Calculated properties

Formula; Symmetry; Case; Theory; Remark; Result; experiment
orthorhombic Ge1 Mn5; Cmmm; -; r2SCAN; the magnetic order is undecided; net magnetic moment μ 0.40 μ_B/atom; -
ZrTi2; P6/mmm; -; r²SCAN+DMFT at 600 K with a fixed double counting, paramagnetic; -; "paramagnetic DMFT band gap 0.0 eV; mass enhancement m*/m from DFT+DMFT 1.17"; -
IrVI6; P-31m; -; r²SCAN+D4; -; volume per atom 35.4 Å^3/atom; -
monoclinic Li1 Na1 O6 V2(110) surface; C2/c; -; r2SCAN; -; ionization energy 8.15 eV; -
monoclinic Hf3 N1 Zr1; C2/m; -; the RPA on formation and cohesion (on r²SCAN's orbitals); from hcp Zr; RPA formation energy -0.766 eV atom⁻¹; -
hexagonal As3 Ti5(11-22) surface; P6_3/mcm; -; r2SCAN; -; surface energy σ 1.43 J m⁻²; -
cristobalite-type BAsO4; -; -; G0W0 with spin-orbit coupling; -; calculated bandgap 8.26 eV; -
Ni; Fm-3m; no spin; r2SCAN; -; volume per atom 10.4 Å^3/atom; Ni (Fm-3m): volume = 10.94 Å³/atom (293 K, diffraction)
β-BiI; C2/m; -; r²SCAN+rVV10; -; "modulus of rigidity 8 GPa; E-modulus 20 GPa"; -
chalcopyrite CuGaSe2; I-42d; -; AMSET (on r²SCAN's bands); -; "electron mobility μ_n in the solar cell 1905.3 cm² V⁻¹ s⁻¹; μ_p in the cell 95.3 cm² V⁻¹ s⁻¹"; -
trigonal Ca1 I6 Th1; P-31c; -; r²SCAN+rVV10; -; heat of formation -1.52 eV atom⁻¹; -
Y2Rh3Ge5; Ibam; -; r2SCAN; -; "density ρ 7.96 g/cm³; energy of cohesion 5.23 eV atom⁻¹; total DOS at the Fermi energy 0.46 per eV per atom"; -
antiperovskite Rb3AuO; Pm-3m; -; r²SCAN, under hydrostatic pressure; -; bulk modulus from hydrostatic compression 18.4 GPa; -
hexagonal Ge1 Mn2(11-20) surface; P6_3/mmc; -; r2SCAN; -; surface energy σ 1.09 J m⁻²; -
tetragonal Pt2 Th1; I4/mmm; -; r2SCAN; -; volume per atom 21.1 Å^3/atom; -
tetragonal As1 Cu3 Te4; I-42m; -; r²SCAN+rVV10; -; heat of formation -0.04 eV atom⁻¹; -